Simulation summary

According to r2SCAN+rVV10, Li4BaTe3 (R-3m) has a volume of 28.0 Å^3/atom.
Measurements on V6C5 (P3112) find a volume of 9.79 Å³/atom (diffraction). According to r2SCAN meta-GGA, V6C5 (P3112) has a volume of 9.7 Å^3/atom.